TaSe<sub>2</sub>, Bi<sub>Se</sub> in a sheet, sublattice concentration 1/24 by r2SCAN (remark: doubtful: it includes the strain energy of another functional's geometry) → energy of substitution 2.00 eV
PdZnAl (F-43m), (1 1 0) face, 10.4 Å thick by PBEsol → DOS within ~0.2 eV of E<sub>F</sub> 0.424 states/eV per atom
In<sub>2</sub>Ga<sub>2</sub>AlAs<sub>5</sub> (R3m), (11-20) face, 4.2 Å thick by PBE → conduction band minimum below the vacuum level 3.64 eV
PbSi<sub>5</sub>C<sub>6</sub> (P31m), (10-10) face, 14.4 Å thick by LDA → calculated minimum direct band gap 1.883 eV
PdSe (P42/mmc) by r2SCAN (remark: doubtful) → DOS within ~0.4 eV of E<sub>F</sub> 0.202 states/eV per atom
BaSrMn<sub>2</sub>O<sub>6</sub> (P-6m2) by MACE-MPA-0 (machine-learned potential) (remark: not the ground state; doubtful: the cell and its end members may not have kept one structure) → mixing energy relative to BaMnO<sub>3</sub> and SrMnO<sub>3</sub> in the P63/mmc structure 12.72 meV/atom
BiSb<sub>3</sub>Te<sub>6</sub> (Cm), Te<sub>Sb</sub>[0] (site 2 of 3), cell size N<sub>atoms</sub> = 30 by PBE+D3(BJ) → calculated occupied-unoccupied gap 0.000 eV
fluorite-type CoSi<sub>2</sub>, (1 1 0) face, 5.6 Å thick by PBE (remark: doubtful: it includes the strain energy of another functional's geometry) → surface energy per unit area 1.74 J/m2
Cd<sub>2</sub>MgS<sub>3</sub> (P3m1), v<sub>S</sub>[0] (next to 1 Cd and 3 Mg), 24-atom supercell, referenced to the pure elements by PBEsol → formation enthalpy 3.53 eV
ZrTi<sub>2</sub>N<sub>3</sub> (P-3m1) by PBE+SOC → DOS within ~0.4 eV of E<sub>F</sub> 0.391 states/eV per atom
MgCd<sub>2</sub>Te<sub>3</sub> (P3m1), (11-20) face, 4.7 Å thick by PBE → conduction band minimum below the vacuum level 3.39 eV
GaSc<sub>3</sub>O<sub>6</sub> (R-3), v<sub>Ga</sub>[0], cell size N<sub>atoms</sub> = 40 by HSEsol → calculated largest eigenvalue gap in the neighborhood of the Fermi level 4.474 eV, calculated occupied-unoccupied gap 0.000 eV, net μ<sub>spin</sub> per cell 3 μB, largest single-site spin moment (m<sub>max</sub>) 0.425 μB
MgIn<sub>5</sub>, (10-10)-oriented slab, ~10 Å thick ({11-20} of the parent hexagonal lattice), outermost In replaced by Cd by PBEsol (remark: doubtful) → DOS within ~0.2 eV of E<sub>F</sub> 0.483 states/eV per atom
Ge<sub>5</sub>Si (I-4m2), (1 0 0) face, H-terminated 6.1 Å slab by PBE → nucleus-to-nucleus film thickness excluding hydrogen atoms 3.981 Å, smallest separation between two non-hydrogen atoms 2.413 Å
MgZn<sub>4</sub>O<sub>5</sub> (I-4m2), Al<sub>Zn</sub> (site 2 of 2), x_Al = 12.5% by PBEsol → calculated largest eigenvalue gap in the neighborhood of the Fermi level 0.985 eV, calculated occupied-unoccupied gap 0.000 eV [experimental value: Mg0.2Zn0.8O (wurtzite, P63mc): band gap = 3.58 eV (film, 300 K, UV-Vis transmittance and reflectance)]
NbAs (I41md), (110) surface, 8.5 Å film by r2SCAN → ionisation energy 4.05 eV